Computed values

| formula | space group | system | method | remark | result | measured |
|---|---|---|---|---|---|---|
| Mg2NiH4 | I-42m | - | r2SCAN+rVV10 | - | ρ_calc 2.71 g cm⁻³; formation energy with respect to competing phases 42 meV per atom; atomization energy per atom 2.81 eV atom⁻¹ | Mg2NiH4 (C2/c): density = 2.72 g/cm³ |
| Ru2FeGa | Fm-3m | - | r2SCAN meta-GGA | - | magnetic moment 0.0 Bohr magnetons per atom | - |
| CsLiBeO2 | Pbcm | - | r2SCAN+rVV10 | - | atomic volume 16 Å³ per atom | - |
| HfNbCr4 | F-43m | - | r2SCAN meta-GGA | - | modulus of rigidity (G) 80 GPa; elastic modulus 215 GPa | - |
| Rb2LiSb | Fm-3m | non-spin-polarized | r2SCAN+rVV10 | - | ρ_calc 3.18 g cm⁻³; atomization energy per atom 1.76 eV atom⁻¹ | - |
| Rb2TlLuBr6 | Fm-3m | - | r2SCAN+rVV10 | - | ρ_calc 4.34 g cm⁻³; formation energy with respect to competing phases 79 meV per atom; atomization energy per atom 3.51 eV atom⁻¹ | - |
| Dy3CuSiSe7 | P63 | - | r2SCANh | 4f moments left out | magnetic moment 0.0 Bohr magnetons per atom | - |
| rutile OsO2 | - | - | r2SCAN meta-GGA | - | bulk modulus B_0 311 GPa | - |
| Rb5AgSe3 | Cmc21 | - | r2SCAN meta-GGA | - | magnetic moment 0.0 Bohr magnetons per atom | - |
| Bi2HgTe3 | P-3m1 | - | r2SCAN+rVV10 | - | ρ_calc 8.37 g cm⁻³; formation energy with respect to competing phases 32 meV per atom; atomization energy per atom 2.42 eV atom⁻¹; D(E_F) 0.02 per eV per atom | - |
| K2ZnTe2 | Imm2 | - | r2SCAN meta-GGA | - | ρ_calc 3.60 g cm⁻³; formation energy with respect to competing phases 102 meV per atom; atomization energy per atom 2.49 eV atom⁻¹ | - |
| CaGdB8 | Cmmm | - | r2SCAN meta-GGA | - | modulus of rigidity (G) 140 GPa; elastic modulus 327 GPa | - |
| UN2 | I41/acd | - | r2SCAN meta-GGA | - | atomic volume 12 Å³ per atom | UN2 (Fm-3m): volume = 12.48 Å³/atom (diffraction) |
| CaYTl | P63/mmc | - | r2SCAN meta-GGA | - | bulk modulus B_0 46 GPa | - |
| Sr2Zn2ZrN4 | R-3m | - | r2SCAN meta-GGA | - | magnetic moment 0.0 Bohr magnetons per atom | - |
| KNa5O3 | Imm2 | - | HSE06 hybrid DFT | - | calculated bandgap 3.3 eV | - |
| K3Al2F9 | R3m | - | r2SCAN meta-GGA | - | calculated bandgap 8.1 eV | - |
| Na3AsSe3 | P213 | - | r2SCAN+rVV10 | - | formation energy -0.9 eV atom⁻¹ | - |
| AgMgAlF6 | P4/nmm | - | r2SCAN meta-GGA | - | ρ_calc 4.15 g cm⁻³; atomization energy per atom 4.70 eV atom⁻¹ | - |
| PbZn(OH)4 | C2 | - | r2SCAN+rVV10 | - | formation energy -1.2 eV atom⁻¹ | - |
| AgFe5O8 | F-43m | - | r2SCAN+U | - | calculated bandgap 0.8 eV | - |
| Cs4VSiP4 | P42/m | - | the learned potential PET-OMATPES, at its own relaxed structure and not DFT's | - | MLIP-relaxed volume 35.00 Å³ per atom; formation energy from a machine learning potential at its own optimized geometries -0.601 eV atom⁻¹; formation energy with respect to competing phases, with relaxations and energies from the same ML interatomic potential 34 meV per atom | - |
| Cs3CrF5 | P4/mbm | - | r2SCAN meta-GGA | - | formation energy -2.9 eV atom⁻¹ | - |
| NiB | Pbca | - | r2SCAN meta-GGA | - | formation energy -0.1 eV atom⁻¹ | NiB (orthorhombic, Cmcm): formation enthalpy = -46.4 kJ/mol, or -0.24 eV/atom (298 K) |
| PbMn2O3(CO3) | P1 | - | r2SCAN+rVV10 | - | maximum on-site magnetic moment 4.17 μ_B; saturation magnetization 0.10 T; FM stabilisation energy against the most favourable competing order -32 meV per magnetic atom | - |
| FeCrO2(OH)2 | P21 | - | r2SCAN+U | - | calculated minimum vertical gap between the valence and conduction bands 2.30 eV | - |
| Lu2AuO2F3 | R-3m | - | r2SCAN meta-GGA | - | atomic volume 15 Å³ per atom | - |
| Pb2ZrTiO6 | P4mm | - | HSE06 hybrid DFT | - | calculated minimum vertical gap between the valence and conduction bands 3.97 eV; ρ_calc 7.81 g cm⁻³; formation energy with respect to competing phases 28 meV per atom | - |
| RbCuHfTe3 | Cmcm | non-spin-polarized | DFT (PBE) | - | atomic volume 32 Å³ per atom | - |
| inverse weberite MnFeF5·2H2O | - | - | r2SCAN+U | - | magnetic moment 0.0 Bohr magnetons per atom | saturation moment per atom = 0.192 μB (powder, spontaneous moment, low temperature, magnetization) |
| YPaBr8 | Cm | - | HSE06 hybrid DFT | - | calculated bandgap 2.5 eV | - |
| MnNi6BeTe | Amm2 | - | r2SCAN+rVV10 | - | atomic volume 13 Å³ per atom | - |